Computed values

Q: What does SevenNet-0+D3(BJ) (machine-learned potential) give for YNbO4 (P2/c)?
A: The bulk modulus is 145 GPa.

Task: estimate the r²SCAN result for Mg2Sc2Au4B (#139) (with the lattice vectors of Mg2Sc2Ir4B).
Answer: mean NN distance 2.301 Å and d_avg (Au site to first-shell neighbours) 2.112 Å

Q: What does vdW-DF3-opt1 give for SrPdAl3 (#107)?
A: The E_form is -0.6 eV atom⁻¹.

Task: estimate the GGA-PBEsol result for InHCl (#71) (with the lattice vectors of InHBr) (remark: doubtful).
Answer: lowest zone-centre optic mode frequency (negative when imaginary) -77.63 cm⁻¹

Task: estimate the MGGAC result for Mg2Al2S2Se3 (#164).
Answer: conduction-band effective mass 0.42 m_0

Task: estimate the GGA-PBEsol result for LaCN2I (#11) (remark: without LO-TO splitting).
Answer: highest optical phonon frequency at Γ 2000 cm⁻¹

Q: What does HLE16 give for Cu2GaBSe4 (#82)?
A: The direction-averaged hole mass mh (harmonic mean) is 0.580 m_0.

Q: What does HSE give for HgGa2Se4 (#111)?
A: The lowest zone-centre optic mode frequency (negative when imaginary) is 44.85 cm⁻¹.

Task: estimate the r²SCAN result for Li7TaO6 (R3) (-1.2% uniaxial strain along [0001]).
Answer: energy relative to the unstrained structure 0.651 meV per atom and longitudinal stress in uniaxial tension (+) or compression (−) -1.895 GPa

Q: What does rVV10 give for In2Bi2Se5 (P-3m1) (-1.5% biaxial strain in the (0001) plane) (remark: without LO-TO splitting)?
A: The highest optical phonon frequency at Γ is 163 cm⁻¹.

Task: estimate the SOGGA result for rocksalt ScS (-1.5% strain applied along the [001] axis).
Answer: N(E) within ~0.2 eV of EF 0.483 states/eV per atom, avg. Fermi velocity vF 7.791 10⁵ m/s, energy relative to the unstrained structure 3.832 meV per atom and longitudinal stress in uniaxial tension (+) or compression (−) -4.743 GPa

Task: estimate the HSE12 result for Ir3Mg (Cmmm).
Answer: cell volume per atom 14 Å³/atom

Task: estimate the HSE result for CaCdSn3O8 (#8) (with the lattice vectors of SrCaSn3O8).
Answer: theoretical band-gap energy 3.3 eV

Q: What does HISS give for MoP2 (#12) (biaxially strained by +3% in the (001) plane)?
A: The theoretical band-gap energy is 0.0 eV.
Experiment gives unstrained MoP2 (orthorhombic Cmc21) a band gap of 0 eV (metallic, no gap).

Q: What does PBEsol+DMFT give for A15 Nb3Si (#223) (biaxially strained by +1% in the (001) plane)?
A: The theoretical band-gap energy is 0.0 eV.
Experiment gives unstrained Nb3Si (Pm-3n) a band gap of 0 eV (a metal, no gap).

Task: estimate the r²SCAN+SOC result for Zr5GeTa2C2 (#139).
Answer: E_form -0.1 eV atom⁻¹